DFT results

zircon-type BiVO$_{4}$ by HSE06 -> calculated bandgap 3.67 eV
BiInSTe$_{2}$, free-standing 2D crystal by PBE0@PBE -> calculated bandgap 1.74 eV
cubic CsGeI$_{3}$ by HSE06@PBE -> calculated bandgap 0.84 eV; vs expt.: CsGeI3 (R3m): band gap = 1.53 eV
ordered Sc$_{0.5}$Al$_{0.5}$N (P3m1), in the unit cell of AlGaN$_{2}$ by PBE0 -> calculated bandgap 5.07 eV
ordered Mg$_{0.375}$Zn$_{0.625}$S$_{0.875}$Se$_{0.125}$ (P3m1), -1% (11$\bar{2}$0) biaxial strain by PW91 -> calculated bandgap 1.78 eV
CuInSe2 (P3m1) by B3LYP (remark: doubtful: the k-mesh, or the interpolation on it, may be too coarse) -> calculated bandgap 0.44 eV; vs expt.: CuInSe2 (I-42d): band gap = 1.0 eV
α-Si$_{3}$N$_{4}$, [11$\bar{2}$0] axis strained uniaxially by -1% by PBEsol -> calculated bandgap 4.58 eV; vs expt.: unstrained Si3N4 (P31c): optical gap = 5.6 eV (powder, diffuse reflectance edge)
ordered In$_{0.75}$Al$_{0.25}$P (P3m1) by MS2 -> calculated bandgap 1.58 eV; vs expt.: In0.75Al0.25P (alloy, P63mc): band gap = 2.05 eV (nanostructure, 300 K, cathodoluminescence)